First-principles data

Al2GaAs3 [No. 20] by r2SCAN => V/N 22.8 Å³/atom
wolframite WNiO4, under biaxial strain of +2% in the (001) plane by r2SCAN (remark: not the ground state) => V/N 10.9 Å³/atom; vs expt.: unstrained WNiO4 (P2/c): volume 10.65 Å³/atom (diffraction)
NbZr3C2N2 [No. 187] by rev-vdW-DF2 => V/N 12.0 Å³/atom
Al4NbLu [No. 216] by PBEsol => V/N 17.1 Å³/atom
BiIn6Ca3Sb2 [No. 12] by PBEsol => V/N 26.2 Å³/atom
OsCuLa2Si6 [No. 38] by r²SCAN+SOC => V/N 18.0 Å³/atom
AlSc2Mg [No. 225] by WC => V/N 20.3 Å³/atom
InNiYSi2 [No. 119] by mBEEF => V/N 17.4 Å³/atom
zinc-blende ZnSe [No. 216], -3% [111] uniaxial strain by PBEsol => V/N 22.1 Å³/atom; vs expt.: unstrained ZnSe (F-43m): volume 22.55 Å³/atom (diffraction)
SnIn2ZnO6 [No. 146] by MACE-MPA-0 (machine-learned potential) => V/N 12.5 Å³/atom
Sc2InAl2N5 [R-3m], at 12 GPa by r2SCAN => V/N 9.9 Å³/atom
Ba3Sn2O7 [Cmmm], +1% biaxial strain in the (001) plane by PBEsol => V/N 15.8 Å³/atom
cubic perovskite MgCsCl3, under an applied pressure of 1 GPa by PET-MAD-S 1.6 (machine-learned potential) => V/N 25.4 Å³/atom
In5PAsSb3 [No. 160] by HSE06 => V/N 31.8 Å³/atom
Ir2WTi3 [No. 123] by r2SCAN => V/N 15.1 Å³/atom
Zn6S5Te [Cm], -1% uniaxial strain along [010] by r²SCAN+D4 => V/N 20.6 Å³/atom
Zr3W [Pm-3n] by HSE06 => V/N 20.6 Å³/atom
VAgMgO4 [No. 82] by HSE06 => V/N 15.6 Å³/atom
Ga4Mg [No. 87] by MACE-MPA-0 (machine-learned potential) => V/N 18.8 Å³/atom
AgMgKTe2 [No. 119] by r2SCAN => V/N 31.1 Å³/atom
ScAsO4 [I41/a] by r2SCAN => V/N 10.3 Å³/atom
Ti2ZrHfP2 [No. 107] by HSE06 => V/N 16.1 Å³/atom
TaBa2CsO5 [No. 71] by PBEsol => V/N 17.8 Å³/atom
Ga2Pd3Ba [No. 191] by BEEF-vdW => V/N 20.2 Å³/atom
CaPbSO6 [P312] by r2SCAN => V/N 12.4 Å³/atom
VMo2HfC4 [No. 123] by r²SCAN+SOC => V/N 10.5 Å³/atom
BeCu2BrCl3 [Cm] by PET-OMat-S (machine-learned potential) => V/N 21.7 Å³/atom
ordered GaSe0.75S1.25 [No. 1], under biaxial strain of +2.4% in the (001) plane by PBEsol => V/N 22.9 Å³/atom
RuO4 [No. 15] by rVV10 => V/N 14.9 Å³/atom
In2Sc3Y2N7 [No. 160], under biaxial strain of -1.5% in the (0001) plane by r2SCAN => V/N 12.4 Å³/atom
C2Si3 [Cm] by r2SCAN => V/N 11.9 Å³/atom
BiIn2NaI6 [No. 146] by AM05 => V/N 42.5 Å³/atom